Calculated properties

Calculations on trigonal Ce2ZrO6 (P-3m1) (+1.6% (0001) biaxial strain) with PBE yield an average volume per atom of 13 A^3/atom.

Calculations on orthorhombic PTO (Amm2) with MACE-MPA-0 (machine-learned potential) yield an average volume per atom of 13 A^3/atom. In the lab, PbTiO3 (P4mm) shows a volume of 12.67 Å³/atom (158 K, diffraction).

With WC, we obtain for cubic scandium dihydride (Fm-3m) (with the lattice vectors of LuH2) a DOS near E_F (about ±0.2 eV) of 0.276 states/eV per atom and a Fermi-surface average of v_F of 5.004 10⁵ m/s.

Calculations on orthorhombic TiNbO4 (Pmn21) (+2.4% (100) biaxial strain) with PBEsol yield a strain energy of 14.13 meV per atom and an average in-plane normal stress (+ tensile, − compressive) of 8.589 GPa.

Calculations on cubic ordered AlSb0.75P0.25 (P-43m) (with the lattice vectors of Ga4Sb3P) with r2SCAN yield a calculated direct band gap of 1.217 eV.

With MACE-MPA-0 (machine-learned potential), we obtain for orthorhombic Ge2CN4 (Aea2) an average volume per atom of 16 A^3/atom.

With PBE, we obtain for monoclinic ordered Hf0.5Ti0.5O2 (Pc) (-1% (010) biaxial strain) a calculated energy band gap of 3.2 eV. As measured, Hf0.5Ti0.5O2 (orthorhombic, Pbcn) has an optical gap of 3.42 eV (film, annealed, indirect allowed transition, XPS Hf:Ti 0.38:0.62, optical absorption).

With PBEsol, we obtain for Cu3GaN (Pm-3m) (at 7.5 GPa) a DOS near E_F (about ±0.2 eV) of 0.362 states/eV per atom.

With PBEsol, we obtain for hexagonal tungsten phosphide (P-6m2) (ε_biax = +3% in the (0001) plane, all other strains zero) a DOS near E_F (about ±0.2 eV) of 0.449 states/eV per atom, a Fermi-surface average of v_F of 6.016 10⁵ m/s, a strain energy of 39.77 meV per atom and an average in-plane normal stress (+ tensile, − compressive) of 13.95 GPa.

With MACE-MPA-0 (machine-learned potential), we obtain for LaBi3O8 (Cm) an average volume per atom of 15 A^3/atom.

Calculations on orthorhombic TiVP2 (Imm2) with SevenNet-0 (machine-learned potential) yield an average volume per atom of 14 A^3/atom.

Calculations on hexagonal AlBNSb (P-6m2) with PBE+D3(BJ) (remark: doubtful; without LO-TO splitting) yield a highest phonon wavenumber at q = 0 (without LO–TO splitting) of 930 cm^-1.

Calculations on orthorhombic RbCaBr2I (Pmma) with PBEsol+D3(BJ) yield an average volume per atom of 37 A^3/atom.

With LDA, we obtain for Cu2O (Pn-3m) a calculated direct band gap of 0.604 eV. Experiment gives it a band gap of 2.1 eV (direct).

Calculations on hexagonal ordered FeGe0.5Si0.5 (P-6m2) (+3% (0001) biaxial strain) with MACE-MPA-0 (machine-learned potential) yield a strain energy of 23.48 meV per atom and an average in-plane normal stress (+ tensile, − compressive) of 8.376 GPa.

With PBE, we obtain for orthorhombic La2PdNiSi4 (Amm2) (remark: doubtful: it includes the strain energy of another functional's geometry) a formation energy from the elements of -0.7 eV per atom.

With PET-OMat-S (machine-learned potential), we obtain for monoclinic Sc3Ga2AlN6 (Cm) a bulk modulus B of 129 GPa.

With PBE, we obtain for monoclinic NaCrWS4 (P2/m) a DOS near E_F (about ±0.2 eV) of 0.278 states/eV per atom, a spin polarization near E_F of -47.77 % and a highest spin moment of any atom of 2.419 μ_B.

With r2SCAN, we obtain for CrPb2O5 (C2/m) (+0.8% uniaxial strain along [100]) a strain energy of 0.223 meV per atom and an applied uniaxial stress (σ > 0 for tension) of 0.560 GPa.

With PBEsol, we obtain for monoclinic ordered AlAs0.75Sb0.25 (Cm) (with the lattice vectors of Ga4As3Sb) a calculated energy band gap of 0.9 eV.

With rev-vdW-DF2, we obtain for orthorhombic InB2N3 (Fmm2) a conduction-band effective mass of 0.41 m₀.

Calculations on orthorhombic ordered GeTe0.5Se0.5 (Pmc21) (-1.2% (001) biaxial strain) with HSE06 (remark: doubtful: the step to a band edge, which was taken from another method's bands, may not hold here) yield a calculated direct band gap of 0.837 eV.

With PBEsol, we obtain for Ge3Si5 (Amm2) (-2% biaxial strain in the (100) plane) a strain energy of 10.01 meV per atom and an average in-plane normal stress (+ tensile, − compressive) of -3.874 GPa.

With rev-vdW-DF2, we obtain for Ti2NbN3 (Pmmn) a DOS near E_F (about ±0.4 eV) of 0.441 states/eV per atom and a relative energy vs. Pmmm ordering of -4.307 meV per atom.